DFT results

We ran r2SCAN on alpha-divanadium pentoxide (space group Pmmn) (+1% biaxial strain parallel to (001)) (remark: doubtful: two programs disagree under PBEsol) and found that its static permittivity is 19.2. In experiments on unstrained V2O5 (Pmmn), the static permittivity is 13.84.
When TaLaSr2O6 (space group C2/m) is calculated with r2SCAN, the static permittivity is 47.1. Experimentally, Sr(La0.5Ta0.5)O3 (alloy, P21/c) has a static permittivity of 27.1 (ceramic, at 8.4 GHz).
When Cs2TeCl4I2 (space group I4/mmm) (under 4.5 GPa) is calculated with r²SCAN+D3(BJ)-ATM, the static permittivity is 8.1.
We ran r2SCAN on AlLuY2S6 (space group R3) (in the unit cell of Y2ScAlS6) and found that its static permittivity is 15.2.
When RbCs3Se2 (space group P-4m2) (under 0.5 GPa) is calculated with PBEsol, the static permittivity is 6.4.
We ran PBEsol on Al3GaPAs3 (space group Cm) and found that its static permittivity is 12.1.
When InLaF6 (space group R-3) is calculated with PBEsol, the static permittivity is 6.3.
We ran PBEsol on Cs2PbCl2At2 (space group I4/mmm) (+2% uniaxial strain along [110]) and found that its static permittivity is 12.0.
We ran r2SCAN on PbN3Cl (space group P2_1/m) (uniaxial strain ε = +2.4% along [001]) and found that its static permittivity is 44.3.
We ran r2SCAN on Cu2AgPS4 (space group Pmn2_1) (+0.8% biaxial strain parallel to (001)) and found that its static permittivity is 9.7.
We ran PBEsol on InCd2NaSe2S2 (space group Fmm2) (remark: doubtful) and found that its static permittivity is 9.3.
When HfZrO4 (hafnium zirconate) (space group P-4m2) (m/n superlattice, m = 1, n = 1) is calculated with r2SCAN (remark: doubtful: two programs disagree under PBEsol), the static permittivity is 74.8. In the lab, Hf0.5Zr0.5O2 (ferroelectric orthorhombic, Pca21) shows a static permittivity of 40 (film, 10 nm, C-V measurement).
We ran r2SCAN on Mg3ZnS4 (space group I-42m) and found that its static permittivity is 6.8.
When Al2In2P3As (space group P3m1) (in the unit cell of Ga2Al2P3As) is calculated with r2SCAN, the static permittivity is 10.2.
We ran r2SCAN on BeBa2N2 (space group I4/mmm) (remark: doubtful) and found that its static permittivity is 35.0.
When ZrMo2O8 (space group C2/c) is calculated with r2SCAN, the static permittivity is 13.6.